Computed values

formula	symmetry	system	experiment	theory	remark	result
AlSiS	No. 166	electron carriers	-	HSE06+SOC	-	Seebeck coefficient (1e+18 cm⁻³ doping, 900 K) -679 μV K⁻¹; Seebeck coefficient (1e+19 cm⁻³ doping, 900 K) -481 μV K⁻¹; Seebeck coefficient (1e+20 cm⁻³ doping, 900 K) -285 μV K⁻¹; Seebeck coefficient (1e+21 cm⁻³ doping, 900 K) -113 μV K⁻¹
Na3Mn2SbO6	No. 12	-	-	r2SCAN+U	-	distance to the convex hull 0.0 meV atom⁻¹; density 4.69 g/cm3; formation energy E_f calculated with spin–orbit coupling (SOC) -1.963 eV/atom
SrLa4ON4	No. 87	electron carriers	-	r2SCAN+SOC	The undoped crystal's own electrons and holes change the coefficient by 10 μV/K or more up to 10¹⁸ per cm³ at 600 K and up to 10¹⁹ at 900 K, and the second set's often at heavier doping and lower temperature too. Those values hang on the gap, and on giving electrons and holes the same relaxation time. r2SCAN usually makes a gap too narrow. HSE06 gives these bands a gap of 1.31 eV	Seebeck coefficient (1e+18 cm⁻³ doping, 900 K) -286 μV K⁻¹; Seebeck coefficient (1e+19 cm⁻³ doping, 900 K) -423 μV K⁻¹; Seebeck coefficient (1e+20 cm⁻³ doping, 900 K) -265 μV K⁻¹; Seebeck coefficient (1e+21 cm⁻³ doping, 900 K) -94 μV K⁻¹
monoclinic WO3	P21/c	electrons	-	r2SCAN+SOC	-	maximum PF/τ at 300 K 13 ×10¹⁰ W/(m K² s); maximum PF/τ at 600 K 28 ×10¹⁰ W/(m K² s); maximum PF/τ at 900 K 43 ×10¹⁰ W/(m K² s)
MgZrBi	No. 129	-	-	PBEsol+SOC	-	bulk resistivity at room temperature 15.0 uOhm cm
magnesium germanium phosphide	No. 115	electron carriers	-	HSE06+SOC	-	maximum PF/τ at 300 K 5.8 ×10¹⁰ W/(m K² s); maximum PF/τ at 600 K 23 ×10¹⁰ W/(m K² s); maximum PF/τ at 900 K 56 ×10¹⁰ W/(m K² s)
barium gallate	No. 9	hole transport	-	r2SCAN+SOC	The holes are so heavy that they may hop rather than move in bands, which the calculation assumes	Seebeck coefficient (1e+18 cm⁻³ doping, 900 K) 856 μV K⁻¹; Seebeck coefficient (1e+19 cm⁻³ doping, 900 K) 657 μV K⁻¹; Seebeck coefficient (1e+20 cm⁻³ doping, 900 K) 459 μV K⁻¹; Seebeck coefficient (1e+21 cm⁻³ doping, 900 K) 262 μV K⁻¹
antiperovskite Mn3SnN	-	-	-	r²SCAN	-	vibrational free energy at 50 K 41 meV atom⁻¹; vibrational free energy at 100 K 39 meV atom⁻¹; vibrational free energy at 200 K 24 meV atom⁻¹; vibrational free energy at 298 K -1 meV atom⁻¹; vibrational free energy at 600 K -118 meV atom⁻¹; vibrational free energy at 1000 K -332 meV atom⁻¹
sodium aurate	No. 63	hole transport	-	r2SCAN+SOC	-	maximum PF/τ at 300 K 14 ×10¹⁰ W/(m K² s); maximum PF/τ at 600 K 35 ×10¹⁰ W/(m K² s); maximum PF/τ at 900 K 51 ×10¹⁰ W/(m K² s)
HfNb3O6	R-3	-	-	r²SCAN	-	mean onsite force constant of the hafnium atoms 374 N/m; mean onsite force constant of the niobium atoms 404 N/m; mean onsite force constant of the oxygen atoms 211 N/m
TaMoN	No. 129	Mo 3d core-level photoemission, reference: molybdenum, in space group 229	-	r²SCAN	-	binding energy EB (EF = 0) 227.63 eV; core-level shift -0.27 eV; core-level shift excluding final-state screening -0.34 eV; core-level shift due to final-state effects 0.07 eV
PrCuS2	P21/c	-	-	r²SCAN	-	cv at 298 K 0.347 J g⁻¹ K⁻¹
BaCa2Ti2H14	No. 139	hole transport	-	r2SCAN+SOC	-	Seebeck coefficient (1e+18 cm⁻³ doping, 900 K) 699 μV K⁻¹; Seebeck coefficient (1e+19 cm⁻³ doping, 900 K) 501 μV K⁻¹; Seebeck coefficient (1e+20 cm⁻³ doping, 900 K) 302 μV K⁻¹; Seebeck coefficient (1e+21 cm⁻³ doping, 900 K) 110 μV K⁻¹
RbDy2Cl7	Pnma	-	-	r2SCAN+rVV10	without LO-TO splitting	maximum zone-center phonon frequency (no LO-TO splitting) 280 cm-1
CuScTe2	R3m	electrons	-	HSE06+SOC	-	Seebeck coefficient (1e+18 cm⁻³ doping, 900 K) 31 μV K⁻¹; Seebeck coefficient (1e+19 cm⁻³ doping, 900 K) -153 μV K⁻¹; Seebeck coefficient (1e+20 cm⁻³ doping, 900 K) -302 μV K⁻¹; Seebeck coefficient (1e+21 cm⁻³ doping, 900 K) -135 μV K⁻¹
Bi3AsSe3	No. 11	-	-	HSE06+SOC	-	undoped Seebeck coefficient α at 300 K (scattering rate ∝ DOS) -5 μV K⁻¹; undoped Seebeck coefficient α at 600 K (scattering rate ∝ DOS) -10 μV K⁻¹; undoped Seebeck coefficient α at 900 K (scattering rate ∝ DOS) -23 μV K⁻¹
MgCo2(PO4)2	P21/c	at 300 K	-	r2SCAN+U	-	lattice thermal conductivity along the a axis 5.7 W m⁻¹ K⁻¹; κL,b 3.5 W m⁻¹ K⁻¹; lattice part of the thermal conductivity along c 5.6 W m⁻¹ K⁻¹
Li2Mg2Si4O11	P-1	at 300 K	-	r²SCAN	-	cubic force at classical thermal amplitudes (% of harmonic) 13; percentage of the inverse lifetime of heat-carrying phonons due to four-phonon collisions 18; percentage of lattice thermal conductivity from wave-like tunnelling 41
TlCuZrS3	Cmcm	-	-	r²SCAN	-	one-dimensional rms displacement of Tl atoms at 0 K 0.050 angstrom; one-dimensional rms displacement of Cu atoms at 0 K 0.051 angstrom; one-dimensional rms displacement of Zr atoms at 0 K 0.041 angstrom; one-dimensional rms displacement of S atoms at 0 K 0.051 angstrom
ZnCrTeO6	P-31c	-	-	r²SCAN	-	root-mean-square displacement of zinc along the c axis at 298 K 0.089 angstrom; √⟨u_⊥c²⟩ of Zn at 298 K 0.091 angstrom; root-mean-square displacement of chromium along the c axis at 298 K 0.074 angstrom; √⟨u_⊥c²⟩ of Cr at 298 K 0.059 angstrom; root-mean-square displacement of tellurium along the c axis at 298 K 0.066 angstrom; √⟨u_⊥c²⟩ of Te at 298 K 0.056 angstrom
InF2	No. 15	hole transport	-	HSE06+SOC	-	Seebeck coefficient (1e+18 cm⁻³ doping, 900 K) 682 μV K⁻¹; Seebeck coefficient (1e+19 cm⁻³ doping, 900 K) 484 μV K⁻¹; Seebeck coefficient (1e+20 cm⁻³ doping, 900 K) 287 μV K⁻¹; Seebeck coefficient (1e+21 cm⁻³ doping, 900 K) 100 μV K⁻¹
Zr2FePtSb2	I-42d	-	-	HSE06+SOC	-	undoped electrical conductivity over relaxation time at 900 K 0.0014 ×10¹⁸ per Ω m s
potassium nitrate phase IV	-	-	-	r²SCAN	without LO-TO splitting	maximum zone-center phonon frequency (no LO-TO splitting) 1447 cm-1
LaPd2Al3	P6/mmm	-	-	r²SCAN	-	one-dimensional rms displacement of La atoms at 0 K 0.035 angstrom; one-dimensional rms displacement of Pd atoms at 0 K 0.040 angstrom; one-dimensional rms displacement of Al atoms at 0 K 0.054 angstrom
ordered Cd0.5Zn0.5O	No. 156	-	-	r²SCAN	-	root-mean-square displacement of cadmium along the c axis at 298 K 0.107 angstrom; √⟨u_⊥c²⟩ of Cd at 298 K 0.114 angstrom; root-mean-square displacement of zinc along the c axis at 298 K 0.095 angstrom; √⟨u_⊥c²⟩ of Zn at 298 K 0.098 angstrom; root-mean-square displacement of oxygen along the c axis at 298 K 0.098 angstrom; √⟨u_⊥c²⟩ of O at 298 K 0.104 angstrom
MgNi2O4	No. 141	at 600 K	-	r2SCAN+U	-	lattice thermal conductivity 10 W m⁻¹ K⁻¹; κL (isotopically pure) 10 W m⁻¹ K⁻¹; lattice thermal conductivity at a grain size of 100 nm 7.2 W m⁻¹ K⁻¹; phonon thermal diffusivity Dph 2.7 mm²/s; isochoric volumetric heat capacity 3.81 MJ/(m³ K); mode-heat-capacity-weighted average anharmonic linewidth as a percentage of frequency 2.1
ordered Hg0.25Zn0.75Te	No. 31	at 300 K	-	r2SCAN+rVV10	-	grain-interior phonon thermal conductivity parallel to a at 100 nm grain size 1.6 W m⁻¹ K⁻¹; single-grain lattice thermal conductivity κl (b axis, 100 nm grain) 1.1 W m⁻¹ K⁻¹; single-grain lattice thermal conductivity κl (c axis, 100 nm grain) 1.4 W m⁻¹ K⁻¹
octalithium stannate	No. 148	-	volume 8.77 Å³/atom (diffraction)	r²SCAN	-	V/N 8.7 A^3/atom
thallium tungstate	No. 164	hole transport	-	r2SCAN+SOC	-	Seebeck coefficient (1e+18 cm⁻³ doping, 900 K) 763 μV K⁻¹; Seebeck coefficient (1e+19 cm⁻³ doping, 900 K) 565 μV K⁻¹; Seebeck coefficient (1e+20 cm⁻³ doping, 900 K) 366 μV K⁻¹; Seebeck coefficient (1e+21 cm⁻³ doping, 900 K) 162 μV K⁻¹
Ge5Se4S	C2/m	-	-	HSE06+SOC	-	undoped Seebeck coefficient along the best-conducting direction at 300 K 149 μV K⁻¹; undoped Seebeck coefficient along the best-conducting direction at 600 K 87 μV K⁻¹; undoped Seebeck coefficient along the best-conducting direction at 900 K 64 μV K⁻¹; zero-doping Seebeck coefficient at 300 K in the second most conductive principal direction 148 μV K⁻¹; zero-doping Seebeck coefficient at 600 K in the second most conductive principal direction 84 μV K⁻¹; zero-doping Seebeck coefficient at 900 K in the second most conductive principal direction 59 μV K⁻¹
K2Cd2OSe2	No. 12	at 300 K	-	r2SCAN+rVV10	-	median mean free path Λ of thermal energy carriers 21 nm; median group velocity vg of the heat carriers 1.6 km/s; median heat-carrier lifetime 9.9 ps
CaLa2TiO6	No. 14	at 300 K	-	r²SCAN	-	frequency below which phonons contribute 50% of κL in 100 nm grains 62 cm-1; frequency below which phonons contribute 90% of κL in 100 nm grains 257 cm-1